C4H4CdN6S4 (C2/c): calculated and measured properties

Volume
- lab: 13.90 Å³/atom (293 K, diffraction)
- calculated, r²SCAN+rVV10: 13.51 Å³/atom